Simulation summary

Crystal	Symmetry	expt.	Method	Theoretical least direct gap [eV]
rhombohedral NbBiBa2O6	#148	NbBiBa2O6 (double perovskite, R-3): smallest direct gap 3.24 eV (film, UV-vis transmission and reflection)	HSE	3.18
CsAsF6	R-3	-	HSE	8.39
CuBO2	R-3m	-	vdW-DF-cx	2.00
rhombohedral CsCON	#167	-	HSE	5.63
triclinic TlKCsAsS3	#1	-	HSE	3.08
rhombohedral ScCl3	#148	-	HSE	5.37
monoclinic InSiH2Cl	#11	-	HSE	2.54
orthorhombic Zn2Rb2O3	#55	-	r²SCAN	1.61